Simulation summary

DFT (r2SCAN) gives Hf2CAs (#194) an elastic constant C33 of 345.3 GPa, an elastic constant C44 of 156.2 GPa, a Poisson's ratio (Hill) of 0.229, a vL (polycrystal) of 5.406 km s⁻¹, a vt (polycrystal) of 3.206 km s⁻¹ and a θD from elastic constants of 420.9 K.
PET-MAD-S 1.6 (machine-learned potential) gives Pb2CdSnSe4 (#65) an E_form of -0.58 eV/atom.
hybrid DFT (HSE06) predicts that spinel CuRh2S4 has a calculated Eg of 0.00 eV. Experimentally, it has a band gap of 0 eV (a metal, no gap).
MS-PBEl predicts that PbCoS2 (#129) has a net magnetization of 0.31 μ_B/atom.
BEEF-vdW gives Au4Ga (#121) an electronic DOS in a window of about ±0.2 eV centered on the Fermi energy of 0.383 states/eV per atom.
hybrid DFT (HSE06) gives MnCo2Bi3S6 (#12) a net magnetization of 0.35 μ_B/atom.
TM gives SrCuIn3 (#107) (remark: doubtful: it includes the strain energy of another functional's geometry) an E_form of -0.29 eV/atom.
DFT-PBEsol predicts that KBa2O6Br (#148) has a bulk modulus of 79 GPa.
DFT-PBEsol predicts that Li2Ta2Se3S (P3m1) (remark: without LO-TO splitting) has a top zone-centre optical mode of 427 cm-1.
EAM (force field) predicts that TiTaCo5Pt (Pmm2) has a volume of 12.9 A^3/atom.
DFT-PBEsol predicts that TaHg3 (#187) (at the lattice parameters of TaAu3) has a θD from elastic constants of 228.0 K.
DFT-PBEsol predicts that Sc2Ir3PdSi4 (#115) has a bulk modulus of 187 GPa.
DFT-PBEsol gives In2Al2NAs3 (Amm2) (+6.75% shear strain between [100] and [001]) an E_strain of 11.35 meV/atom and a tangential stress of 2.537 GPa.
hybrid DFT (HSE06) gives YRhH6 (#166) an a-axis length of 4.410 Å, a cell length c of 11.58 Å, a crystal density of 5.054 g/cm3, an average distance from each atom to its closest neighbor of 1.728 Å, a minimum distance from H to its nearest neighbors of 1.628 Å and a maximum distance from H to its first-shell neighbors of 1.628 Å.
MS-PBEl predicts that hexagonal WC (#187) ((11-20) plane strained biaxially by -1.5%) has a volume of 10.2 A^3/atom. Experiment gives unstrained WC (P-6m2) a volume of 10.38 Å³/atom (diffraction).
WC gives A15 Nb3Au an electronic DOS in a window of about ±0.2 eV centered on the Fermi energy of 1.474 states/eV per atom.
r2SCAN+rVV10 gives CrF6 (#148) (biaxially strained by +1.5% in the (11-20) plane, cell otherwise fixed) an E_strain of -0.286 meV/atom and a ⟨σ∥⟩ (tension positive) of 0.639 GPa.
MACE-MPA-0 (machine-learned potential) gives ordered Hg0.4Cd0.6S0.8Se0.2 (#119) a bulk modulus of 47 GPa.
hybrid DFT (HSE06) gives B-Ta2O5 ((001) plane strained biaxially by +1.5%) a volume of 12.2 A^3/atom. In experiments on unstrained Ta2O5 (Pmmm), the volume is 12.73 Å³/atom (diffraction).
ωB97X predicts that ordered Ge0.25Sn0.75S1.75Se0.25 (#160) (at the lattice parameters of HfSn3S7Se) has a calculated Eg of 5.83 eV.
PET-OMat-S (machine-learned potential) gives RuNi3Cu2 (#156) a VRH shear modulus G of 83.36 GPa, an E_Hill of 218.4 GPa, an elastic constant C11 of 337.6 GPa, an elastic constant C12 of 140.9 GPa, an elastic constant C13 of 111.0 GPa and an elastic constant C33 of 324.6 GPa.
DFT (r2SCAN) predicts that ZnN6 (C2) (-3% biaxial strain in the (001) plane) has a hole effective mass (harmonic mean over directions) of 1.548 m₀, an E_strain of 5.370 meV/atom and a ⟨σ∥⟩ (tension positive) of -1.662 GPa.
vdW-DF-cx gives MoCd6 (#225) a VRH shear modulus G of 39.53 GPa, an E_Hill of 102.7 GPa, an elastic constant C11 of 115.5 GPa, an elastic constant C12 of 70.36 GPa, an elastic constant C44 of 57.52 GPa and a Poisson's ratio (Hill) of 0.299.
PET-MAD-S 1.6 (machine-learned potential) gives ordered Cd0.2Hg0.6Zn0.2Se (#44) a volume of 28.1 A^3/atom.